* Ac2SiBr2 [#164], 2D sheet, 3L: r2SCAN+D3(BJ)-ATM cleavage energy 0.17 J/m2
* CsCl-type RuAl, Bi_{Ru}, substitution level 1/16: HSE06 hybrid DFT density of states within about 0.4 eV of the Fermi level 0.381 states/eV per atom
* (110) TaNbWRu surface [#216], film thickness 4.5 Å: WC calculated band gap 0.00 eV
* AuCu4 [I4/m], (110) surface, 12.4 Å film: r2SCAN meta-GGA surface energy 1.72 J/m2; vs experiment: Cu0.8Au0.2 (alloy): mean surface energy = 1.16 J/m² (1123 K)
* Bi3SbO7 [#2]: HSE06 hybrid DFT lattice constant a 6.658 Å, lattice constant b 7.084 Å, lattice constant c 7.600 Å; vs experiment: a = 6.604, b = 7.015, c = 7.605 Å (295 K, synchrotron and neutron powder diffraction, on the paper's own axes)
* HfSb2 [#129], Sb_{Hf}⁰, 24-atom supercell: HSE06 hybrid DFT density of states within about 0.4 eV of the Fermi level 0.313 states/eV per atom
* Ca2MgSbBi [#36]: HSE06 hybrid DFT lattice constant a 4.697 Å, lattice constant b 17.65 Å, lattice constant c 7.383 Å, density 4.723 g/cm³, mean distance to the nearest neighbour 3.012 Å, shortest distance between two atoms 2.852 Å
* Sr5Bi2O2 [#123]: DFT-LDA volume 27.0 Å³/atom
* MgRh4Zn2In [#123], Au_{Mg}, substitution level 1/4: SevenNet-0 (machine-learned potential) substitution energy 1.80 eV
* TiP2O6F2 [#164], 2D sheet, 2L: r2SCAN+D3(BJ) electron affinity 5.36 eV
* SrLaIr2Ga2 [P-3m1], Ru substituting for Ir, 1 in 8: DFT (PBEsol) density of states within about 0.4 eV of the Fermi level 0.564 states/eV per atom
* Mg3Zn5S5Se3 [#6], Li_{Zn} (site 4 of 5), substitution level 1/10: HSE06 hybrid DFT (remark: doubtful: a missing or small moment may come from starting with too little spin, or none) calculated widest gap near the Fermi level 2.920 eV, calculated gap between filled and empty levels 0.000 eV, net spin moment of the cell 0.000 μB, largest spin moment on one atom 0.000 μB
* Y2Se3 [#12], V_{Se}⁰ (site 1 of 2), 30-atom supercell: r2SCAN+D3(BJ)-ATM (remark: doubtful: the moment doesn't fit the electron count, so bands are partly filled on this k-mesh) net spin moment of the cell 1.033 μB, largest spin moment on one atom 0.075 μB
* Pb8S2TeSe5 [#139]: MS1 (remark: doubtful: it includes the strain energy of another functional's geometry) formation energy -0.46 eV/atom
* PdTl2 [I4/mcm], Pt substituting for Pd, 1 in 8: HSE06 hybrid DFT density of states within about 0.4 eV of the Fermi level 0.345 states/eV per atom
* orthorhombic SiP2 [#62], 2D sheet, 1L nanosheet: r2SCAN+rVV10 cleavage energy 0.32 J/m2